As measured, MoB2 (P6/mmm) has a volume of 8.36 Å³/atom (diffraction). Calculations on AlB2-type MoB₂ with DFT (r2SCAN) yield a volume of 9 Å³/atom.
In the lab, FeNi2 (alloy, Fm-3m) shows a saturation moment per atom of 1.444 μB (2 K, SQUID). Calculations on FeNi₂ (I4₁/amd) with DFT (r2SCAN) yield a net magnetic moment of 1.5 μB/atom.
With DFT (r2SCAN), we obtain for K₂CdSnTe₄ (I4̄) a net magnetic moment of 0.0 μB/atom.
Calculations on the HoB₁₂ (110) surface (Fm3̄m) with DFT (r2SCAN) yield a surface energy of 2.7 J/m2.
With optB88-vdW, we obtain for BiInTe (Pnma) a formation energy of -0.2 eV/atom.
With DFT (r2SCAN), we obtain for Hf₄ZrN₆ (Cmcm) a mean ε2 of the transitions between bands from 800 to 2500 nm of 16.5, a mean absorption of a small sphere in water from 700 to 1350 nm of 14.5 μm² per μm³ and a mean absorption of a small sphere in water from 400 to 700 nm of 14.4 μm² per μm³.
With r2SCAN+rVV10, we obtain for the KNaSi₂O₅ (010) surface (P2₁/c) a surface energy of 0.6 J/m2.
Calculations on the NaPd₄Sn₄ (310) surface (I4/m) with DFT (r2SCAN) yield a surface energy of 0.6 J/m2.